DFT results

| formula | space group | case | measured | theory | remark | result |
|---|---|---|---|---|---|---|
| cubic ScAgPb intermetallic | F-43m, cubic | - | - | PET-MAD-S 1.6 (machine-learned potential) | - | polycrystalline longitudinal elastic wave velocity vl 3.570 km s⁻¹; polycrystalline transverse sound velocity 1.832 km s⁻¹; Debye temperature from elastic wave velocities 212.0 K |
| tetragonal InScCu2O2Te2 | P4mm, tetragonal | at 5 GPa | - | MS0 | - | density of states within about 0.2 eV of the Fermi energy 0.204 states/eV per atom |
| monoclinic GaAl3Sb4 (gallium aluminum antimonide) | Cm, monoclinic | - | - | r2SCAN | - | average nearest-neighbor distance at the 4-coordinate Sb site 2.673 Å |
| CuAgZn2 | Fm-3m | - | - | HISS | - | mean atomic volume 14.4 Å3/atom |
| orthorhombic CaO2 (calcium oxide) | Cmcm, orthorhombic | biaxial ε∥ = +3%, (001) plane | - | AM05 | - | energy relative to the unstrained structure 9.389 meV/atom; mean in-plane stress σ∥ (positive = tensile) 3.387 GPa |
| tetragonal In2S2Se | I41md, tetragonal | - | - | DD-r2SCANH | - | calculated bandgap 3.41 eV |
| monoclinic MgB2O4 | C2/c, monoclinic | - | - | r2SCAN+rVV10 | - | calculated bandgap 7.70 eV |
| tetragonal BaNa2Y intermetallic | P4/mmm, tetragonal | at the lattice parameters of BaCa2Y | - | HSE03 | - | calculated bandgap 0.00 eV |
| orthorhombic WPt2Co intermetallic | Cmmm, orthorhombic | - | - | HISS | - | mean atomic volume 14.6 Å3/atom |
| tetragonal SrMg2PtZn intermetallic | I4mm, tetragonal | - | - | PET-OMat-S (machine-learned potential) | - | elastic stiffness coefficient c44 23.85 GPa; isotropic Poisson ratio (VRH) 0.313; polycrystalline longitudinal elastic wave velocity vl 3.576 km s⁻¹; polycrystalline transverse sound velocity 1.867 km s⁻¹; Debye temperature from elastic wave velocities 217.9 K |
| tetragonal ScTiCu4GaAl | P4/mmm, tetragonal | - | - | HSE06 | - | density of states within about 0.2 eV of the Fermi energy 0.217 states/eV per atom |
| tetragonal Hg2AgAlS4 (mercury silver aluminum sulfide) | I-42m, tetragonal | - | - | PBEsol | - | average electron effective mass 0.09 m_e |
| tetragonal RbSrH2F | P4/mmm, tetragonal | at the lattice parameters of RbCaH2F | - | PET-MAD-S 1.6 (machine-learned potential) | without LO-TO splitting | highest phonon wavenumber at q = 0 (without LO–TO splitting) 1458 cm⁻¹ |
| orthorhombic V2MoO8 (vanadium molybdenum oxide) | Cmm2, orthorhombic | biaxial ε∥ = -1%, (001) plane | unstrained V2MoO8 (Cmm2): volume = 13.18 Å³/atom (diffraction) | CHGNet 0.3.0 (machine-learned potential) | - | mean atomic volume 13.6 Å3/atom |
| wurtzite AlSb | P63mc | - | AlSb (F-43m): volume = 28.86 Å³/atom (diffraction) | LDA | - | mean atomic volume 28.4 Å3/atom |
| trigonal HfZrSnSe6 (hafnium zirconium tin selenide) | P312, trigonal | biaxial ε∥ = -1%, (0001) plane | - | r2SCAN+D3(BJ) | - | mean atomic volume 25.7 Å3/atom |
| tetragonal HfNbCN | P4/mmm, tetragonal | - | - | LDA | without LO-TO splitting | highest phonon wavenumber at q = 0 (without LO–TO splitting) 608 cm⁻¹ |
| hexagonal SrAuSi (strontium gold silicide) | P-6m2, hexagonal | - | - | r2SCAN | - | density of states within about 0.2 eV of the Fermi energy 0.494 states/eV per atom; Fermi velocity averaged over the Fermi surface 5.987 10⁵ m/s; direction-averaged Drude plasma frequency 5.001 eV; free-carrier plasma energy in the ab plane 5.862 eV; unscreened plasma frequency along c 2.509 eV; ⟨ρλ⟩ (orientational average) 15.24 10⁻¹⁶ Ω m² |
| tetragonal WPtCu intermetallic | P4/nmm, tetragonal | - | - | HSE06 | - | lowest zone-center optical phonon frequency (negative if imaginary) 52.70 cm⁻¹ |
| tetragonal SnPb2CGe2 | I-4m2, tetragonal | sheared by +5.4% between the [001] and [110] axes | - | r2SCAN+rVV10 | - | density of states within about 0.2 eV of the Fermi energy 0.234 states/eV per atom; energy relative to the unstrained structure 8.485 meV/atom; shear component of the stress tensor 1.929 GPa |
| rhombohedral GaBAs2 | R3m, rhombohedral | - | - | AM05 | without LO-TO splitting | highest phonon wavenumber at q = 0 (without LO–TO splitting) 641 cm⁻¹ |
| hexagonal Sc2SbBi | P63/mmc, hexagonal | under biaxial strain of +1.5% in the (0001) plane, other dimensions fixed | - | HSE06 | without LO-TO splitting | highest phonon wavenumber at q = 0 (without LO–TO splitting) 252 cm⁻¹ |
| hexagonal NaCaLuH6 (sodium calcium lutetium hydride) | P-6, hexagonal | under biaxial strain of -1.5% in the (0001) plane, other dimensions fixed | - | PBEsol | - | static dielectric constant ε0 10.7 |
| orthorhombic Ta3Au intermetallic | Cmmm, orthorhombic | - | Ta3Au (Pm-3n): volume = 17.78 Å³/atom (diffraction) | PET-OMAD-S (machine-learned potential) | - | mean atomic volume 17.4 Å3/atom |
| InGaBi2S2 | Cm | - | - | r2SCAN+D3(BJ) | - | calculated bandgap 0.64 eV |
| TiAgAl5 | P4/mmm | - | - | HSE06 | - | lowest zone-center optical phonon frequency (negative if imaginary) 105.9 cm⁻¹ |
| SnGeSe4 | C2 | -1% uniaxial strain along [100] | - | PET-OMat-S (machine-learned potential) | - | mean atomic volume 32.1 Å3/atom |
| monoclinic Cd2Sn2As2BiSb | C2, monoclinic | - | - | BEEF-vdW | doubtful: the gap is so narrow that the bands may be crossed or inverted | calculated bandgap 0.03 eV |
| monoclinic Al2BiSbTe4 | P2/m, monoclinic | - | - | PET-OMAD-S (machine-learned potential) | - | compression modulus 54 GPa |
| rhombohedral ZnSiAs2 | R3m, rhombohedral | - | - | SCAN | - | density of states within about 0.2 eV of the Fermi energy 0.111 states/eV per atom |
| tetragonal Pt2Cu2Al intermetallic | I4/mmm, tetragonal | at the lattice parameters of Co2Cu2Al | - | PBEsol | - | density of states within about 0.2 eV of the Fermi energy 0.238 states/eV per atom |
| hexagonal BaCuSb (barium copper antimonide) | P-6m2, hexagonal | - | - | vdW-DF2 | - | lowest zone-center optical phonon frequency (negative if imaginary) 71.18 cm⁻¹ |